First-principles data

Compound	Symmetry	System	measured	Method	Remark	Result
orthorhombic Cs<sub>2</sub>PdH<sub>3</sub>Cl	#38	-	-	HSE	-	calculated smallest direct gap 3.574 eV
tetragonal Nb<sub>2</sub>Ni	#140	-	-	r²SCAN	-	resistivity times mean free path, ρλ (along c) 7.903 10⁻¹⁶ Ω m²
orthorhombic CaZr<sub>2</sub>SO<sub>8</sub>	#65	-	-	HISS	-	transverse speed of sound in a polycrystal 4.735 km/s; elastic Debye temperature 703.4 K
open-framework Si (Si24)	#63	strained +3.38% in shear between [010] and [001]	unstrained Si (diamond cubic, Fd-3m): highest zone-centre phonon 520 cm⁻¹ (single crystal, micro-Raman)	spline MEAM (force field)	without LO-TO splitting	top optical phonon 614 cm⁻¹
rhombohedral SnB<sub>2</sub>TiO<sub>6</sub>	#148	ε<sub>biax</sub> = -0.8% in the (11-20) plane	-	r²SCAN	-	volume 11 Å³ per atom
hexagonal TaGe<sub>2</sub>	#180	pressure: 20 GPa	-	HSE	without LO-TO splitting	top optical phonon 294 cm⁻¹
LaBr2	R3m	-1.2% biaxial strain in the (0001) plane	unstrained LaBr2 (P63/mmc): volume 33.71 Å³/atom (diffraction)	HSE06+D3(BJ)	-	volume 31 Å³ per atom
cubic TaRuNiAl	#216	-	-	GGA-PBEsol	-	Poisson's ratio (Hill average) 0.407
tetragonal Ti<sub>4</sub>MoCu<sub>3</sub>	#123	-	-	OFR2	-	density of states within about 0.2 eV of the Fermi level 0.830 states/eV per atom; spin polarisation near the Fermi level -3.36 %; largest spin moment on one atom 0.679 μB
HfZrSn2S8	I-4m2	-	-	MACE-MPA-0 (machine-learned potential)	-	volume 24 Å³ per atom
rhombohedral Li<sub>4</sub>Ge<sub>4</sub>AsP<sub>3</sub>	#160	-	-	r2SCAN+D3(BJ)	doubtful: it includes the strain energy of another functional's geometry	energy of formation -0.4 eV per atom
trigonal Co<sub>2</sub>Al<sub>2</sub>Ge	#164	-	-	GGA-PBEsol	-	resistivity times mean free path, ρλ (in the basal plane) 8.456 10⁻¹⁶ Ω m²; resistivity times mean free path, ρλ (along c) 16.37 10⁻¹⁶ Ω m²; Poisson's ratio (Hill average) 0.257; longitudinal speed of sound in a polycrystal 6.848 km/s; transverse speed of sound in a polycrystal 3.917 km/s; elastic Debye temperature 548.5 K
rhombohedral CdPbF<sub>6</sub>	#148	ε<sub>biax</sub> = -1.5% in the (0001) plane	-	r²SCAN	-	strain normal to the (0001) plane 1.196 %
RbLiO2	P63/mmc	-	-	r2SCAN-L	-	calculated smallest direct gap 1.753 eV
rhombohedral KLi<sub>2</sub>Sb	#160	-	-	GGA-PBEsol	-	volume 29 Å³ per atom
triclinic AgCuCdSnSe<sub>2</sub>S<sub>2</sub>	#1	-	-	sX-LDA	-	calculated band gap 0.8 eV